MgCuP (P4/nmm) was studied in HSE06 hybrid DFT, where its cell volume per atom equals 15.1 Å^3/atom.
CaTi₂O₄ (Cmcm) was studied in DFT (PBEsol), where its cell volume per atom equals 10.5 Å^3/atom. In experiments on CaTi2O4 (Cmcm), the volume is 10.87 Å³/atom (diffraction).